formula	space group	case	lab value	theory	remark	ionization potential [eV]
rock-salt SnTe	Fm-3m	(001) surface, 15.7 Å film	-	revPBE	doubtful: the k-points may have missed a band edge, or a crossing of bands	3.94
CSi₂ (110)	Imma, #74	6.4 Å slab	-	PBE	-	4.97
SnGeBi4Te8	C2/m	sheet, 2 layers	-	rVV10	-	5.11
HfSSe	-	two-dimensional (2D) nanosheet	-	PBEsol	-	5.71
argutite (germania)	-	(100) face, 4.4 Å slab	-	PBEsol	-	8.60
Zn₂AsBr (112̄0)	R3m, #160	4.0 Å slab	-	LDA	-	5.94
zinc-blende AlP	F-43m	(110) surface, 7.8 Å film	-	r2SCAN+rVV10	-	6.03
Zn2SnO4	Pbam	(010) surface, 9.7 Å film	Zn2SnO4 (Fd-3m): ionisation energy 7.94 eV	HSE06@PBE	-	7.60
cubic KBH4	F-43m	(110) surface, 11.9 Å film	-	PBE	-	6.46
Zn₃SSe₂ (100)	Cmc2₁, #36	5.9 Å slab	-	PBE+D3(BJ)	-	6.08
MoSSe	P6₃mc, #186	two-dimensional (2D) nanosheet, 5L	-	PBEsol	doubtful	3.65
chalcopyrite NaPN₂ (110)	-	8.8 Å slab	-	LDA	-	5.51
wurtzite cadmium selenide (101̄0)	P6₃mc, #186	7.4 Å slab	CdSe (P63mc): ionisation energy 6.6 eV (photoemission threshold)	LDA	-	5.80
wurtzite lithium chloride (112̄0)	-	9.8 Å slab	-	PBE+D3(BJ)	-	7.56
scandium aluminate (112̄0)	R3̄, #148	5.0 Å slab	-	LDA	-	6.50
WZ indium phosphide (112̄0)	-	8.4 Å slab	InP (phase not stated): ionisation energy 5.69 eV (photothreshold)	PBEsol+D3(BJ)	-	5.40
KInS₂ (112̄0)	R3̄m, #166	3.9 Å slab	-	PBE	-	5.33
WSeTe	-	two-dimensional (2D) nanosheet	-	r2SCAN	-	4.99
K2PtH4	I4/mmm	(100) surface, 5.7 Å film	-	PBE	-	4.54
In₅Sb₄Bi (100)	Imm2, #44	9.3 Å slab	-	AM05	-	4.31
Li2HfO3	C2/c	(010) surface, 4.5 Å film	-	PBE	-	4.82
AlB2N3	I-4m2	(100) surface, 8.1 Å film	-	HSE06@PBE	-	6.39
c-silicon (111)	-	H-terminated 9.5 Å slab	-	TPSS	-	4.91
calcium carbide-I (110)	-	16.2 Å slab	-	LAK	-	5.25
WMoSSe₃	Cm, #8	two-dimensional (2D) nanosheet, 2L	-	optB88-vdW	-	5.54
lithium iodide (110)	Fm3̄m, #225	6.3 Å slab	LiI (Fm-3m): ionisation energy 7.3 eV (photoemission threshold)	RPBE	-	5.43
t-lanthanum niobate (001)	-	5.7 Å slab	-	PBEsol	-	6.80
Pb₆SnGeI₁₆	-	two-dimensional (2D) nanosheet	-	HSE06	-	6.39
cubic strontium fluoride (111)	Fm3̄m, #225	10.0 Å slab	SrF2 (Fm-3m): ionisation energy 10.96 eV (printed as work function, Fermi energy plus half the gap)	PBEsol+D3(BJ)	-	7.39
MgSiAs2	-	(11-20) film, about 10 Å thick (on the ordered crystal's own axes), with Bi for the outermost As	-	PBEsol	-	4.44
ordered PbS₀.₅Se₀.₅ (112̄0)	R3̄m, #166	8.5 Å slab	-	PBEsol	-	4.66
ZnO	-	(10-10) film, about 11 Å thick, with Cd for the outermost Zn	-	PBE	-	5.00